Computed values

- AgCu3O2 (space group R-3m), neutral Ag-on-Cu antisite, 24-atom cell, from the pure elements: r²SCAN formation energy E_f 0.66 eV
- SnSSe (space group P3m1), P replacing S (site 3 of 3), 1 in 12: DFT-LDA (remark: doubtful: the moment doesn't fit the electron count, so bands are partly filled on this k-mesh) calculated HOMO-LUMO gap 0.000 eV
- NbS2, neutral antisite S on the Nb sublattice in a sheet, 36-atom cell, S-rich: DFT-LDA (remark: doubtful: it includes the strain energy of another functional's geometry) formation energy E_f 0.63 eV
- Sn2Ge3Se2Te2S (space group Cm): GGA-PBEsol (remark: doubtful: the gap is so narrow that the bands may be inverted) hole conductivity effective mass (directional harmonic mean) 0.162 m_e
- Al4P3As (space group Cm), neutral interstitial As, 48-atom cell, from the pure elements: GGA-PBE formation energy E_f 3.48 eV
- SnSi3O8 (space group Cmmm), N substituting for O (next to 3 Si), 1 in 32: GGA-PBEsol ΔE_sub 4.25 eV
- Ga3AsSb2 (space group Imm2), neutral As vacancy, 30-atom cell, from the pure elements: GGA-PBEsol formation energy E_f 2.82 eV
- SnPtSe4 (space group P-3m1), Bi replacing Sn, 1 in 4: rVV10 ΔE_sub 0.55 eV
- SiO2 (space group C2221), (110) surface, 13.1 Å film: DFT-LDA calculated minimum direct band gap 2.022 eV [measured: bulk SiO2 (P42/mnm): optical gap = 8.75 eV (single crystal, 290 K, optical absorption threshold)]
- VWSi2C4 (space group P3m1): GGA-PBE a 3.113 Å, lattice constant c 10.93 Å
- WVS4 (space group C2/m), nanosheet, 3 layers: r2SCAN+D3(BJ)-ATM cleavage energy E_cl 0.38 J m⁻²
- Na3LiH4 (space group Pm-3m): WC calculated band gap E_g 3.44 eV